Calculated properties

[LAK] MgZrTiO5 (C2/m): theoretical bandgap = 3.56 eV
[PBEsol] vanadium tungsten silicide VW₂Si₆ (No. 21), (001) facet, film thickness 6.4 Å: theoretical bandgap = 0.00 eV
[LDA] Zr2VMnGe2 (P-4m2): theoretical bandgap = 0.00 eV
[HSE12] barium zinc chloride BaZnCl₄ (No. 60), (001) facet, film thickness 6.8 Å: theoretical bandgap = 6.65 eV
[HSE06] cerium titanium germanide CeTiGe (No. 129), (100) facet, film thickness 4.0 Å: theoretical bandgap = 0.00 eV [experiment: bulk CeTiGe (tetragonal, P4/nmm): band gap = 0 eV (a metal, no gap)]
[r²SCAN] SnGeSeTe(112̄0) slab (No. 160), film thickness 6.3 Å: theoretical bandgap = 0.74 eV
[MGGAC] barium iron niobate (No. 225) (remark: not the ground state): theoretical bandgap = 1.31 eV
[PBEsol] manganese cobalt aluminum silicide Mn₂Co₄AlSi (No. 12): theoretical bandgap = 0.00 eV
[HISS] Sc₆PAs₅ (No. 12): theoretical bandgap = 0.00 eV
[DD-PBE0] lithium orthotantalate (No. 31): theoretical bandgap = 8.29 eV [experiment: Li3TaO4 (alloy, Fm-3m): band gap = 4.65 eV]
[r²SCAN+D3(BJ)] calcium rhodium fluoride Ca₂RhF₈ (No. 12), (001) facet, film thickness 12.7 Å: theoretical bandgap = 0.24 eV
[r²SCANh] Cd₄Te₂SSe (No. 8): theoretical bandgap = 1.39 eV
[r²SCAN+rVV10] YScPd₂ intermetallic (No. 123): theoretical bandgap = 0.00 eV
[HSE06] FeRhPdZn intermetallic (No. 216): theoretical bandgap = 0.00 eV
[GW (G0W0@r²SCAN)] Ca2BiF (P21/c): theoretical bandgap = 1.84 eV
[r²SCAN] Ta₃NbC₂N₂ (No. 25): theoretical bandgap = 0.00 eV
[AM05] 9R-barium germanate: theoretical bandgap = 1.86 eV
[r²SCAN] Fe₃Co₂Pd intermetallic (No. 123), (110) facet, film thickness 7.7 Å: theoretical bandgap = 0.00 eV
[HSE06] Nb4GeC2Sb (P-6m2), (11-20) surface, 4.9 Å film: theoretical bandgap = 0.00 eV
[HSE06] rhombohedral perovskite barium cerate(112̄0) slab, film thickness 9.4 Å: theoretical bandgap = 4.03 eV [experiment: bulk BaCeO3 (Pnma): optical gap = 3.1 eV (powder, onset of absorption edge, air-annealed, optical transmission)]
[HISS] Fe₄ZnGa intermetallic (No. 12), (100) facet, film thickness 3.5 Å: theoretical bandgap = 0.00 eV
[HSE06] tantalum vanadium chromium carbide TaVCrC₂ (No. 160): theoretical bandgap = 0.00 eV
[LDA] CoCuIn₃ intermetallic (No. 156), (112̄0) facet, film thickness 6.6 Å: theoretical bandgap = 0.00 eV
[HSE06] CsNa₂H₂F(010) slab (No. 71), film thickness 9.2 Å: theoretical bandgap = 3.93 eV
[BEEF-vdW] strontium iridium copper silicide Sr₂Ir₂CuSi₃ (No. 38): theoretical bandgap = 0.00 eV
[HSE06] RhIn₂ intermetallic (No. 189), (101̄0) facet, film thickness 12.8 Å: theoretical bandgap = 0.00 eV
[rev-vdW-DF2] tungsten molybdenum carbide W₃MoC₄ (No. 187), (112̄0) facet, film thickness 4.3 Å: theoretical bandgap = 0.00 eV
[r²SCAN+D3(BJ)] hafnium zirconium sulfide HfZr₃S₈ (No. 8): theoretical bandgap = 1.28 eV
[HSE06] Cr₂Mn₃Al intermetallic (No. 123): theoretical bandgap = 0.00 eV
[r²SCAN-L] scandium niobium arsenide ScNbAs (No. 69): theoretical bandgap = 0.00 eV
[HSE06] iron copper oxide FeCuO (No. 129), (110) facet, film thickness 8.0 Å (remark: not the ground state): theoretical bandgap = 0.00 eV
[r²SCAN] Rh₂Co₃ intermetallic (No. 166): theoretical bandgap = 0.00 eV